r2SCAN+rVV10 predicts that VTe (space group P4/nmm) has an atomic volume of 25 Å³/atom. When VTe (P63/mmc) is measured, the volume is 20.61 Å³/atom (diffraction). r2SCAN+U+rVV10 predicts that orthorhombic CuAsO4 (space group Cmmm) has an E_f of -1.0 eV atom⁻¹. derived from HSE06, and from the study of self-trapping (r2SCAN, with the carrier's self-interaction removed), with any spin-orbit correction gives Na3GaSiO5 (space group Pna21) a computed Eg (incl. any SOC shift) − STH level depth of 2.47 eV. r2SCAN gives the (010) surface of CoB (space group Cmcm) a specific surface energy of 2.6 J/m2.